Computed values

triclinic K2Ba2W3O12 (P1, #1) was studied in DFT-r2SCAN, where its formation energy equals -2.64 eV per atom.
Within DFT-r2SCAN, Bi3O3(OH)Cl2 (P1) is found to have a total magnetic moment per atom of 0.00 μ_B/atom.
As measured, ScNiSi (Pnma) has a volume of 14.81 Å³/atom (diffraction). Within DFT-r2SCAN, ScNiSi (P4/nmm) is found to have a volume of 15.3 Å3/atom.
Within DFT-r2SCAN, tetragonal K3Sn2I7 (I4/mmm, #139) is found to have a theoretical density of 3.59 g/cm^3, a formation energy with respect to competing phases of 67 meV per atom and an E_coh of 2.54 eV per atom.